DFT results

compound & symmetry & system & method & remark & calculated E_gap [eV] & measured \\
\hline
VFe2Cu & I-4m2 & on the lattice of VCuPd2 & PBEsol+DMFT & - & 0.00 & - \\
tetragonal platinum(II) sulfide & #84 & -4.5% [110] uniaxial strain & HSE06 & - & 1.08 & PtS (tetragonal, B17, P42/mmc): band gap = 0.64 eV (polycrystal, thermal gap, p-type) \\
monoclinic BaSr₂CaTe₄ & #10 & - & HSE06 & - & 2.38 & - \\
orthorhombic GeSiO₄ & #65 & - & r2SCAN & - & 3.97 & - \\
orthorhombic Ti₃Ga₅ & #47 & - & HSE12 & - & 0.00 & - \\
tetragonal Zn₂SnSiAs₄ & #121 & at 0.5 GPa & HSE06 & - & 0.76 & - \\
ScGe2TaO6 & Amm2 & - & PBEsol & - & 2.86 & - \\
rhombohedral CdSnS₂ & #166 & in the unit cell of PbSnS₂ & PBEsol & - & 0.33 & - \\
SrAgGe3 & I4mm & - & HISS & - & 0.00 & - \\
rhombohedral LiCdSeI & #160 & in the unit cell of LiHgSeI & mBJ & - & 2.49 & - \\
orthorhombic NaInSeTe & #24 & - & MN12-SX & - & 1.97 & - \\
tetragonal Ti₂SiSb₃ & #115 & - & HISS+SOC & - & 0.00 & - \\
CuTlSe2 & I-42d & - & B1WC & doubtful: the k-mesh, or the interpolation on it, may be too coarse & 0.31 & - \\
trigonal NbWSSe₃ & #156 & - & HSEsol & - & 0.00 & - \\
moissanite-6H (silicon carbide) & - & (0001) in-plane biaxial strain of +1.6% & HSE06 & - & 2.87 & unstrained SiC (6H, P63mc): band gap = 3.03 eV (300 K) \\
monoclinic MgBiSbF₈ & #8 & - & r2SCAN+D3(BJ) & - & 5.00 & - \\
trigonal lithium aluminum disulfide & #156 & - & r2SCAN & - & 3.30 & - \\
MgCd3S2Se2 & R3m & at 6 GPa & HISS & - & 2.37 & - \\
monoclinic LaYNi₂ & #6 & - & LDA & - & 0.00 & - \\
Ca2N2Se & C2/c & - & HSE06 & doubtful: it relaxed to a cell whose proportions differ from the given one's by over 8% & 0.26 & - \\
Sc6AlGaSi4 & C2/m & - & r2SCAN+SOC & - & 0.00 & - \\
orthorhombic Cu₂CdVS₂Se₂ & #42 & in the unit cell of Cu₂CdSnS₂Se₂ & HISS & doubtful: the run may have ended in a false, metastable or unconverged electronic or spin state & 0.00 & - \\
skippenite (Bi₂Se₂Te) & #166 & - & HSE06+D3(BJ) & - & 1.06 & Bi2Se2Te (alloy, R-3m): band gap = 0.25 eV (ARPES at 10-80 K) \\
rhombohedral TiWC₂ & #160 & - & HSE06 & - & 0.00 & - \\